Calculated properties

Calculations on an ultrathin sheet of hexagonal InTe (space group P6$_3$/mmc) (2L) with PBE+D3(BJ) yield an ionisation energy of 5.05 eV.
With GGA-PBEsol, we obtain for a (001)-oriented surface of monoclinic TaP$_4$ (space group C2/c) (t$_{film}$ = 11.1 Å) a calculated bandgap energy of 0.00 eV.
Calculations on the point defect Tl$_{Ge}$ in a sheet of GeSe (Tl doping level: 5.56%) with GGA-PBEsol yield a vertical height h between the lowest and highest atoms of 3.439 Å, an avg. dopant–NN distance (3 neighbors) of 3.045 Å and a relative change in area per atom of -0.052 %.
Calculations on B1 RbH with r²SCAN yield a calculated bandgap energy of 3.32 eV. Experiment gives it a band gap of 4.91 eV (powder, optical transmission).